Compound & Symmetry & System & observed & Method & Calculated direct band gap [eV] \\
\hline
As4CdMg4Zn & Pm & -0.5% isotropic strain within the (100) plane & - & PBE & 0.506 \\
CdZnSeTe & P3m1 & -1.5% uniaxial strain along [1-100] & - & HSE06+D3(BJ) & 1.506 \\
Ga3InSSe3 & P3m1 & at 3 GPa & - & HSE06@PBE & 1.414 \\
Br3CsSr & Pnma & (001)-plane biaxial strain: +3%, cell clamped out of plane & - & PBE0@PBE & 6.220 \\
tetragonal BaO3Ti & P4mm & - & smallest direct gap = 3.05 eV (tetragonal, single crystal, 298 K, from k^2 extrapolation, optical absorption edge) & HSE06 & 3.664 \\
Cr2K3NaO8 & P-3m1 & - & - & HSE06 & 4.424 \\
Al2BaO6Sn & R3 & - & - & BLYP & 1.858 \\
zinc-blende Si0.5Ge0.5 & - & - & - & GFN1-xTB (tight binding) & 1.857 \\
GeO8Si2Sn & Pmmm & - & - & HSE06@PBE & 4.361 \\
La2O6PbSn & R-3 & -1% isotropic strain within the (0001) plane & - & HSE06 & 4.125 \\
cubic BN & - & - & BN (hexagonal (layered), P63/mmc): smallest direct gap = 6.42 eV (film, 300 K, photocurrent excitation spectroscopy) & B3LYP & 10.97 \\
α-Br3CsPb & - & - & - & HSE06+D3(BJ) & 2.091 \\